compound; symmetry; case; observed; functional; remark; result
PtAgCuAl; Pmmm; ε_biax = +1.6% in the (001) plane; -; r2SCAN; -; strain normal to the (001) plane -1.879 %
fluorite calcium difluoride; -; ε_[111] = +0.5%, uniaxial; unstrained CaF2 (fluorite, Fm-3m): smallest direct gap 11.7 eV (single crystal, Γ15-Γ1 interband transition, above exciton peak, reflection spectra); DD-r2SCANH; -; calculated smallest direct gap 12.96 eV
CaCrMoO6; Cm; -; -; r2SCAN; -; "density of states within about 0.2 eV of the Fermi level 0.340 states/eV per atom; spin polarisation near the Fermi level 100 %; largest spin moment on one atom 1.663 μB"
TaS2H; R3m; -; -; optB88-vdW; -; calculated band gap 2.0 eV
A15 Zr3Sn; -; -; -; PET-OMat-S (machine-learned potential); -; bulk modulus 95 GPa
magnesium aluminium oxide; Cmce; -; MgAl2O4 (spinel, Fd-3m): formation enthalpy -2303.6 kJ/mol, or -3.4107 eV/atom (298 K); HSE06; -; energy of formation -3.0 eV/atom
Ba7Y3C2; Cmmm; -; -; PBEsol; -; volume 38 Å³/atom
GaBiTe; Pnma; -; -; PBEsol; -; hole mass (harmonic mean over directions) 0.320 m_e
MnPtNi2; P4/mmm; -; -; rMS-RPBEl; -; calculated band gap 0.0 eV
Zr3SnN; Cmcm; -; -; PBEsol; -; lowest optical phonon at the zone centre (negative if imaginary) 99.74 cm⁻¹
Pb2ZrTiN4; P4mm; using the Ba2ZrTiN4 cell parameters; -; r2SCAN; -; hole mass (harmonic mean over directions) 0.335 m_e
AgCu2BiSe4; I-42m; -; -; LDA; -; density of states within about 0.2 eV of the Fermi level 0.562 states/eV per atom
PbGeAl2F10; C2; using the PbGeGa2F10 cell parameters; -; DSH; -; calculated smallest direct gap 8.695 eV
FeZn2; Pnma; -; -; MACE-MPA-0 (machine-learned potential); -; volume 13 Å³/atom
Ba2TiSnO6; P4/mmm; ε_[001] = +0.75%, uniaxial; -; r2SCAN; -; mean transverse strain -0.188 %
Ru3Co2Al5; R-3m; under an applied pressure of 3 GPa; -; r2SCAN; -; calculated band gap 0.0 eV
Al7P4Sb3; R3m; -; -; optB88-vdW; -; calculated band gap 0.4 eV
Fe2Pd3Ni3; Pmmm; -; -; SevenNet-l3i5 (machine-learned potential); -; energy of formation -0.1 eV/atom
B7NP6; I-4m2; ε_biax = -1.5% in the (001) plane; -; r2SCAN; -; volume 11 Å³/atom
A15 Nb3Si; Pm-3n; +1.6% uniaxial strain along [001]; unstrained Nb3Si (Pm-3m): volume 18.79 Å³/atom (diffraction); PET-OMat-S (machine-learned potential); -; volume 17 Å³/atom
Pt3Co5Pd2; P3m1; -; -; PBEsol+DMFT; -; "largest lasting moment of a d shell in the paramagnet 1.814 μB; largest instantaneous moment of a d shell 1.976 μB"
CoMn2TaO6; P1; -; -; optB86b-vdW; doubtful: it includes the strain energy of another functional's geometry; energy of formation -1.9 eV/atom
Sc2TiO; P6_3/mmc; +2% (0001) biaxial strain, out-of-plane dimension fixed; -; PBEsol; -; calculated band gap 0.0 eV
MgCd2Hg2Te5; Imm2; -; -; TPSS; doubtful: it includes the strain energy of another functional's geometry; energy of formation -0.4 eV/atom